Simulation summary

Sn3Si4C3 (R3m), +2% biaxial strain in the (0001) plane by r²SCAN (remark: doubtful: the k-mesh, or the interpolation on it, may be too coarse; without LO-TO splitting) -> ω_max(Γ) 824 cm-1
Ga2Te3 (C2/m) by PET-OMAD-S+D3(BJ) (machine-learned potential) -> ΔHf -0.17 eV atom⁻¹ [lab value: Ga2Te3 (F-43m): formation enthalpy = -0.4125 eV/atom (298 K, calorimetry)]
Cs2ZrCl6 (cesium zirconium chloride) (P-3m1), +1.5% uniaxial strain along [1-100] by r²SCAN -> volume per atom 31.7 Å³ per atom [lab value: unstrained Cs2ZrCl6 (Fm-3m): volume = 31.31 Å³/atom (diffraction)]
CdSiTeO6 (P312) by SevenNet-l3i5 (machine-learned potential) -> volume per atom 11.9 Å³ per atom
Zr5VAu2 (P-4m2) by GGA-PBEsol (remark: not the ground state; without LO-TO splitting) -> ω_max(Γ) 256 cm-1
RaSrSTe (R3m), +1% uniaxial strain along [0001] by r²SCAN (remark: without LO-TO splitting) -> ω_max(Γ) 178 cm-1
ScPtCu2 (P4/mmm), at 10 GPa by GGA-PBEsol (remark: without LO-TO splitting) -> ω_max(Γ) 280 cm-1
HfTiO4 (hafnium titanate) (I4_1md), +1.2% uniaxial strain along [001] by HSE06+BSE -> ground-state direct-exciton binding energy 0.586 eV, lowest bright exciton energy 3.541 eV, refractive index at λ = 589 nm from the Bethe–Salpeter equation 2.395 [lab value: HfTiO4 (orthorhombic, Pbcn): refractive index = 2.2 (film, at 550 nm, annealed, XPS Hf:Ti 0.38:0.62)]
ScCoC2 (Amm2) by SevenNet-l3i5 (machine-learned potential) -> ΔHf -0.39 eV atom⁻¹
LiTlS (P3m1) by N12 -> theoretical band gap Eg 1.14 eV
ZrO2 (Pca21) by HSE -> theoretical direct gap Eg,dir 5.632 eV [lab value: ZrO2 (monoclinic, P21/c): smallest direct gap = 5.3 eV (electron energy loss spectroscopy)]
Pb2HfSe4 (I4/mmm) by revM11 -> theoretical band gap Eg 5.17 eV